Calculated properties

| Formula | Symmetry | System | Theory | Remark | Result | experimental value |
|---|---|---|---|---|---|---|
| MgZn2O3 | Cm, monoclinic | - | DFT-PBEsol | - | calculated energy band gap 1.36 eV | MgZn2O3 (alloy, P63mc): band gap = 3.99 eV (film, optical transmission) |
| VCoSi | F-43m | -1% biaxial strain in the (001) plane | DFT-PBEsol | - | hole effective mass (harmonic mean over directions) 0.661 mₑ; ΔE vs. the undeformed cell 3.130 meV per atom; ⟨σ∥⟩ (tension positive) -3.852 GPa | - |
| Ca2TiSnO6 | I4/m, tetragonal | in the unit cell of Pb2TiSnO6 | DFT-PBEsol | - | calculated energy band gap 2.65 eV | - |
| half-Heusler LuAuSn | - | under an applied pressure of 3 GPa | MACE-MPA-0 (machine-learned potential) | - | lowest zone-centre optic mode frequency (negative when imaginary) 121.9 cm^-1 | - |
| Zr3CN2 | P-3m1, trigonal | +0.75% [1-100] uniaxial strain | AM05 | - | DOS within ~0.2 eV of EF 0.294 states/eV per atom | - |
| AuAlSe2 | Pmn21 | +1.2% uniaxial strain along [100] | PBE+D3(BJ) | - | longest Se bond length in the first coordination shell 2.609 angstrom; average strain perpendicular to the loading direction -0.623 % | - |
| Cd2Zn6S5Se3 | P3m1, trigonal | +1.5% biaxial strain in (11-20), no Poisson relaxation | DFT-PBEsol | - | nearest-neighbor distance averaged over all atoms 2.400 angstrom; shortest center-to-vertex distance in the Se coordination polyhedron 2.448 angstrom; longest Se bond length in the first coordination shell 2.642 angstrom | - |
| MgCdTe2 | I-42d, tetragonal | - | SevenNet-l3i5+D3(BJ) (machine-learned potential) | - | atomic volume 33.8 Å³/atom | - |
| Li6O2ClBr | P4/mmm, tetragonal | under biaxial strain of +1% in the (001) plane | DFT (r2SCAN) | - | lattice strain perpendicular to the (001) planes -0.666 % | - |
| SrCaF4 | R-3m | - | DFT-PBE | - | atomic volume 15.4 Å³/atom | - |
| TiSiC2 | P3m1 | +3% biaxial strain in the (0001) plane | DFT (LDA) | doubtful | conduction-band effective mass 0.83 mₑ | - |
| C15 SrPt2 | - | - | LAK | - | DOS within ~0.2 eV of EF 0.610 states/eV per atom | - |